Computed values

## Pt1 Te4 Ti1 (space group P2/m)
PBE+D3(BJ) results
shortest Te–X distance (X in the first shell): 2.694 Å
largest Te–ligand distance in the first coordination shell: 2.773 Å

## Cd3 S5 Se1 Zn3 (space group P3m1)
r²SCAN results
calculated E_g (direct): 1.682 eV

## As1 Ga3 P1 Sb1 (space group P3m1)
GGA-PBEsol results
minimum optical phonon frequency ω_min at the Γ point (imaginary modes negative): 46.17 cm^-1

## YAl3O6 (space group R3), +1.6% uniaxial strain along [0001]
r²SCAN results
calculated E_g (direct): 6.008 eV

## titania (space group Pnma), +2% (010) biaxial strain
r2SCAN0 results
calculated band gap E_g: 5.5 eV
observed: unstrained TiO2 (phase not stated): band gap = 3.2 eV (bulk)

## Ta2NbN3 (space group P-62m), -1.5% biaxial strain in the (0001) plane
LDA results
mean density of states in a window of roughly ±0.4 eV centred on E_F: 0.078 states/eV per atom

## half-Heusler titanium nickel tin (space group F-43m), +0.75% (001) biaxial strain
GGA-PBE results
crystallographic density D_x: 7.038 g cm⁻³
mean NN distance: 2.584 Å
shortest Ni–X distance (X in the first shell): 2.584 Å
largest Ni–ligand distance in the first coordination shell: 2.584 Å
out-of-plane strain normal to (001): -0.511 %
observed: unstrained TiNiSn (AgAsMg type, F-43m): density = 7.14 g/cm³ (powder, X-ray density)

## CaIn2Si2 (space group P4mm)
GGA-PBEsol results
atomic volume: 27 Å³ per atom

## ordered CdSe0.375Te0.625 (space group Pm), Pm site ordering, fraction of unlike pairs = 50%
LAK results
remark: doubtful: it includes the strain energy of another functional's geometry
configurational energy relative to the ordered Pm structure containing 46% unlike pairs: -5.007 meV/atom

## HfZrSnO6 (space group P3m1), at 2.5 GPa
PET-OMat-S (machine-learned potential) results
atomic volume: 11 Å³ per atom

## 1T-titanium(IV) sulfide, +2% (0001) biaxial strain
r2SCAN+rVV10 results
strain energy: 7.864 meV/atom
average in-plane stress (tensile positive): 3.439 GPa

## ordered ZrS0.25SeTe0.75 (space group Pm)
rVV10 results
formation energy: -1.0 eV atom⁻¹

## Al1 Cu4 Ni2 Pt1 (space group R-3m), external pressure of 12 GPa
GGA-PBEsol results
a: 3.986 Å
c-axis lattice parameter: 19.59 Å
crystallographic density D_x: 10.97 g cm⁻³
mean NN distance: 2.407 Å
shortest Pt–X distance (X in the first shell): 2.466 Å
largest Pt–ligand distance in the first coordination shell: 2.494 Å

## ordered In0.75Al0.25As (space group R3m)
GGA-PBEsol results
calculated band gap E_g: 0.0 eV

## orthorhombic magnesium silicon nitride (space group Pna2_1)
GGA-PBEsol results
calculated E_g (direct): 4.484 eV
observed: MgSiN2 (Pna21): smallest direct gap = 6.35 eV (film, optical transmittance)

## LiC (space group Immm), +4.5% biaxial strain in the (001) plane, other dimensions held
PBE+D3(BJ) results
remark: without LO-TO splitting
highest optical phonon frequency at Γ: 1837 cm^-1
observed: unstrained LiC (Immm): highest zone-centre phonon = 1872 cm⁻¹ (powder, Raman at room temperature)

## S1 Se1 Zr1 (space group P-3m1)
LDA results
remark: doubtful: it includes the strain energy of another functional's geometry
formation energy: -1.5 eV atom⁻¹

## Ruddlesden-Popper Sr2ZrO4 (space group I4/mmm)
GLLB-SC results
calculated band gap E_g: 6.2 eV

## ordered W0.75Mo0.25Se2 (space group Imm2), -1% (001) biaxial strain
PBE+D3(BJ) results
largest W–ligand distance in the first coordination shell: 2.538 Å
out-of-plane strain normal to (001): 0.267 %

## Ge5 Si9 (space group R3m), -3% (0001) biaxial strain
GGA-PBEsol results
out-of-plane strain normal to (0001): 1.420 %

## La2 O8 Sb1 Ta1 (space group Cm)
r²SCAN results
effective mass of electrons: 1.45 m_0

## Co1 Mg1 O2 (space group Cm)
rigid-ion Morse (force field) results
atomic volume: 12 Å³ per atom

## In4 N1 P2 Sb1 (space group P-4m2), shear strain of +4.5% between the [001] and [100] directions
r²SCAN results
remark: doubtful
mean density of states in a window of roughly ±0.2 eV centred on E_F: 0.032 states/eV per atom

## H1 Na1 O4 Si1 Zn1 (space group P2_12_12_1), +0.75% (100) biaxial strain
PET-OMAD-S (machine-learned potential) results
atomic volume: 12 Å³ per atom